First-principles data

Crystal, Symmetry, Case, Theory, Remark, Computed electronic band gap [eV], experiment
tetragonal MgBeSi₂As₄, I4̄, -1% biaxial strain in the (001) plane, LDA, -, 1.0, -
CaGa2AsPO7, R3, -, HSE06, -, 4.9, -
TeO2, P-421m, -, DSH, -, 4.8, TeO2 (amorphous): optical gap = 3.79 eV (UV optical absorption)
U3O8, P-62m, started as Amm2, HSE12s, doubtful, 0.0, "U3O8 (Amm2): band gap = 1.89 eV (film, UV-vis spectroscopy)"
orthorhombic KNaCu₂S₂, Pmma, Cm order with 57% unlike pairs, PBEsol, doubtful: it relaxed to a cell whose proportions differ from the given one's by over 8%, 0.3, -
monoclinic C₄H₆, C2/m, -, rVV10, -, 4.5, -
hexagonal MgCdZnSe₃, P6₃mc, at 6 GPa, GW (G₀W₀@HSE06), -, 2.9, -
monoclinic TaNbAs₂P₂, Pm, -, optB86b-vdW, -, 0.0, -
tetragonal Ba₂MnTeO₆, P4/mmm, P4/mmm order with 33% unlike pairs, PBEsol+DMFT, -, 0.0, -
trigonal ZrSnS₂Se₂, P3m1, -1.2% biaxial strain in the (0001) plane, GLLB-SC, -, 1.2, -
monoclinic O, C2/m, at 4.5 GPa, HSE06+D3(BJ), -, 1.7, -
monoclinic AlSiTe₃, C2/m, -, PBE0, -, 2.4, -
orthorhombic CrTe₅, Cmcm, -, M06-SX, -, 0.0, -
TaSn2S6, R-3, +2.25% shear strain between [11-20] and [0001], HSE06, -, 0.0, -
trigonal TaMoCo₈Al₂, P3m1, -, HSE06, -, 0.0, -
trigonal Al₃NAs₂, P3̄m1, -, HSEsol, -, 0.0, -